monoclinic ZrNbSe2Te2 (P2/m) by HSE06+D3(BJ) → B0 46 GPa
rhombohedral perovskite BiAlO3 by MS1 → ΔHf -2.13 eV/atom
WMoGeSi3 (Amm2) by TM (remark: doubtful: it includes the strain energy of another functional's geometry) → ΔHf -0.50 eV/atom
tetragonal lithium zinc phosphate (I-4) by r2SCAN meta-GGA → mean atomic volume 11.8 Å³/atom; vs lab value: LiZnPO4 (Cc): volume = 11.97 Å³/atom (diffraction)
Heusler VRu2Si by r2SCAN meta-GGA (remark: not the ground state; without LO-TO splitting) → highest optical phonon frequency at Γ 300 cm-1
monoclinic barium diphosphate (C2/m) by HSE06 hybrid DFT → theoretical E_gap 6.47 eV
Mg2Sc2Ag3 (R-3m) by PET-MAD-S 1.6 (machine-learned potential) (remark: without LO-TO splitting) → highest optical phonon frequency at Γ 255 cm-1
cubic Na2SrOsO6 (Fm-3m) by HSE06 hybrid DFT → ΔHf -1.39 eV/atom
tetragonal Si4C3Ge (I-42m) by PBEsol+D3(BJ) (remark: doubtful: the gap is so narrow that the bands may be crossed or inverted) → theoretical E_gap 0.07 eV
rhombohedral In3PO7 (R3m) by DFT (PBEsol) → polycrystalline shear modulus in the Voigt-Reuss-Hill approximation 23.90 GPa, Young's modulus (Voigt–Reuss–Hill average) 66.98 GPa, C11 118.4 GPa, C12 91.23 GPa, C13 119.0 GPa
monoclinic Cu2Al2SeS3 (C2) by HISS → theoretical E_gap 3.48 eV
tetragonal GdAg2Si2 (I4/mmm) by DFT (PBEsol) → net magnetization 0.00 μ_B/atom